Simulation summary

Formula  Space group  Case  Functional  Remark  Result  measured
demicheleite-(Br) (bismuth sulfobromide)  Pnma  -  rev-vdW-DF2  -  formation energy -0.6 eV atom⁻¹  formation enthalpy -168 kJ/mol, or -0.581 eV per atom (give or take 0.02, at 298 K, from decomposition pressures)
delta-erbium(III) sulfide  P2₁/m  -  GGA-PBEsol  -  average volume per atom 22 Å³ per atom  volume 22.95 Å³/atom (diffraction)
ZnAl2O4 spinel  Fd-3m  -  revPBE+D3  the highest of several  zone-center LO phonon frequency 809 cm-1  -
CdI2-type titanium dichloride  -  -  r2SCANh  in its own antiferromagnetic order  magnetic moment per atom 0.0 μB/atom  -
anti-ReO3 copper nitride  -  -  RPBE  -  highest vibrational frequency at Γ including longitudinal-transverse optical splitting 606 cm-1; zone-center LO phonon frequency 606 cm-1  -
rock-salt NaBr  Fm-3m  on the r2SCAN+rVV10 structure  LAK  -  computed energy band gap 5.2 eV  band gap 7.1 eV
monoclinic aluminum molybdate  -  -  HSEsol  -  formation energy -2.3 eV atom⁻¹  -
copper aluminate spinel  -  -  HSE  in its own antiferromagnetic order  magnetic moment per atom 0.0 μB/atom  -
hexagonal Mn₅Si₃  -  -  revPBE+D3  -  lattice parameter a 6.679 Å; lattice parameter c 4.558 Å  a = 6.91, c = 4.81 Å (D8_8)
Mn3Sn  P63/mmc  -  r2SCAN0  -  lattice parameter a 6.033 Å; lattice parameter c 4.794 Å  a = 5.66, c = 4.53 Å (hexagonal DO19)
OsCa₃LiO₆  R3̄c  -  r²SCAN  -  average volume per atom 12 Å³ per atom  volume 12.17 Å³/atom (290 K, diffraction)
Bi3(TeO6)(BO3)  P63  -  HSE  -  computed energy band gap 4.1 eV  -
calcite-type VBO3  R-3c  -  AM05  -  lattice parameter a 4.597 Å; lattice parameter c 14.436 Å  a = 4.573, c = 14.32 Å (diffraction)
NaCl-type thulium monotelluride  -  4f electrons treated as valence  r2SCAN+U  -  average volume per atom 32 Å³ per atom  volume 27.57 Å³/atom (diffraction)
Tl2CdSnSe4  I-42m  on the r2SCAN+rVV10 structure  GLLB-SC  -  computed energy band gap 1.5 eV  band gap 1.32 eV (300 K, optical absorption)
otavite (CdCO3)  R-3c  -  rVV10  -  lattice parameter a 5.013 Å; lattice parameter c 16.308 Å  a = 4.92, c = 16.295 Å (powder XRD)
T′-neodymium cuprate  I4/mmm  -  vdW-DF-cx  4f moments left out  magnetic moment per atom 0.0 μB/atom  -
HgCl₂ (mercuric chloride)  Pnma  after r2SCAN+rVV10 structural relaxation  HISS  -  computed energy band gap 4.8 eV  band gap 4.4 eV
VPbO₃Cl  Pnma  -  HSE  -  computed energy band gap 3.5 eV  band gap 2.25 eV (powder, diffuse reflectance)
cubic lutetium oxide  -  -  SCAN  -  lattice parameter a 10.345 Å  a = 10.391 Å
rocksalt ytterbium monosulfide  Fm3̄m  -  HSE  -  computed minimum direct band gap 1.25 eV  -
demicheleite-(I) (bismuth sulfoiodide)  -  -  LAK  -  lattice parameter a 8.970 Å; unit-cell parameter b 4.296 Å; lattice parameter c 10.802 Å  a = 8.513, b = 4.176, c = 10.262 Å (powder X-ray diffraction, on the paper's own axes)
rocksalt hafnium carbide  Fm3̄m  -  revPBE+D3  -  bulk modulus B_0 245 GPa  bulk modulus 241 GPa (298 K)
ZnDyCsTe₃  Cmcm  -  vdW-DF3-opt2  -  lattice parameter a 4.371 Å; unit-cell parameter b 16.632 Å; lattice parameter c 11.566 Å  a = 4.384, b = 16.709, c = 11.619 Å (153 K, diffraction, on the paper's own axes)
TiBi₁₂O₂₀  I23  -  B3LYP  -  lattice parameter a 10.423 Å  a = 10.172 Å (polycrystal, 295 K, X-ray diffraction)
AlTa₄C₃ MAX phase  -  -  r2SCAN+D3  -  bulk modulus B_0 258 GPa  bulk modulus 260 GPa
spinel cadmium ferrite  -  -  HSE06+D3  -  lattice parameter a 8.664 Å  a = 8.69 Å (cF56)
tausonite (strontium titanate)  -  -  r2SCAN+D4  -  highest vibrational frequency at Γ including longitudinal-transverse optical splitting 779 cm-1  -
Pt₃Co  Pm3̄m  -  B3LYP  -  bulk modulus B_0 185 GPa  -
schafarzikite (FeSb₂O₄)  -  -  r2SCAN0  -  average volume per atom 16 Å³ per atom  volume 15.60 Å³/atom (diffraction)
Ba2YCu3O7  Pmmm  -  HSEsol  -  average volume per atom 13 Å³ per atom  volume 13.24 Å³/atom (diffraction)
hcp dysprosium  -  -  optB86b-vdW  -  bulk modulus B_0 43 GPa  bulk modulus 40.5 GPa (CRC handbook value)